Crystal; Symmetry; Case; Functional; Remark; Result; expt.
WTiC2; R-3m, no. 166; (11-20) facet, 7.6 Å film; PBE; doubtful: it includes the strain energy of another functional's geometry; surface energy 3.1 J/m2; -
marcasite FeTe2; Pnnm; (010) surface, 15.2 Å film; LDA; doubtful; work function 5.0 eV; -
pyrite-type palladium diarsenide; -; -; r2SCAN; -; density of states within about 0.4 eV of the Fermi level 0.228 states/eV per atom; -
TaNbMo2O11; R3m, no. 160; sheet, 1 layer; PBE+D3(BJ); doubtful; electron affinity 6.2 eV; -
Pb4CdTe5; I4/m, no. 87; (110) facet, 14.2 Å film; r2SCAN; -; calculated band gap 0.9 eV; -
hexagonal gallium telluride; P63/mmc, no. 194; sheet, 3 layers; rev-vdW-DF2; -; calculated band gap 0.5 eV; GaTe (P63/mmc): smallest direct gap 1.45 eV (film, optical transmission)
TaNbC2; P4/mmm, no. 123; neutral Nb monovacancy (VNb), 32-atom cell; revTPSS; -; density of states within about 0.4 eV of the Fermi level 0.322 states/eV per atom; -
cubic zirconium nitride; -; (001) facet, 4.6 Å film; PBE; -; work function 2.6 eV; ZrN (Fm-3m): work function 3.9 eV
GaAlAsSb; P3m1; -; PBE; -; "lattice constant a 4.220 Å; lattice constant c 13.88 Å; density 4.552 g/cm³; mean distance to the nearest neighbour 2.554 Å; shortest distance between two atoms 2.495 Å"; -
zinc-blende aluminum phosphide; F-43m, no. 216; (110) facet, 7.8 Å film; PBE0@PBE; -; ionization energy 6.6 eV; -
GaInO3; R3, no. 146; -; PBEsol; -; calculated band gap 1.6 eV; GaInO3 (β-Ga2O3 type, C2/m): band gap 3.3 eV (approximate)
MgIn; P4/mmm; -; PBEsol; -; "density of states within about 0.2 eV of the Fermi level 0.414 states/eV per atom; mean Fermi velocity 12.61 10⁵ m/s"; -
CrNb2CN2; Immm, no. 71; -; PBE; -; "density of states within about 0.2 eV of the Fermi level 0.505 states/eV per atom; spin polarisation near the Fermi level 18.03 %; largest spin moment on one atom 2.249 μB"; -
BiSbAsPO10; P1, no. 1; -; MACE-MPA-0 (machine-learned potential); -; energy of formation -1.5 eV/atom; -
Ga2AlAs3; Imm2, no. 44; (100) facet, 6.1 Å film; MACE-MPA-0 (machine-learned potential); -; surface energy 0.6 J/m2; -
ScAu2; -; (001) film, about 13 Å thick, with Ag for the outermost Au; PBE; -; work function 4.3 eV; -
BaSrHfZrO6; Pmmm, no. 47; -; PBEsol; -; energy of formation -3.4 eV/atom; -
In5GaP2As4; Pm, no. 6; -; MACE-MPA-0 (machine-learned potential); -; energy of formation -0.2 eV/atom; -
GeSi3O8; Cmmm, no. 65; Nb atom occupying a Ge lattice site (NbGe), 1 in 4; PBEsol; -; "net spin moment of the cell 1 μB; largest spin moment on one atom 0.754 μB"; -
SnSi3; R3m, no. 160; (11-20) facet, 4.1 Å film, hydrogen-capped; LDA; doubtful: it includes the strain energy of another functional's geometry; surface energy relative to the bulk and H2 molecules 0.109 J/m²; -
W4Mo; Fmmm; (010) surface, 6.7 Å film; revPBE; -; calculated band gap 0.0 eV; -
alpha-Sn; Fd-3m; -; PBE+D3(BJ); -; density of states within about 0.4 eV of the Fermi level 0.083 states/eV per atom; -
Sc4Se2TeS3; -; sheet; PBE; doubtful: it includes the strain energy of another functional's geometry; energy of formation -1.7 eV/atom; -
HfTa2Ge2Si4; -; (001) film, about 13 Å thick (on the ordered crystal's own axes); LDA; -; work function 4.5 eV; -